PtMn in P4/mmm, +0.75% biaxial strain in the (110) plane
functional: PBEsol+DMFT
calculated band gap: 0.00 eV
experiment: unstrained PtMn (P4/mmm): band gap = 0 eV (metallic, no gap)

CoNbO3 in R-3
functional: HSE06
remark: not the ground state
calculated band gap: 1.28 eV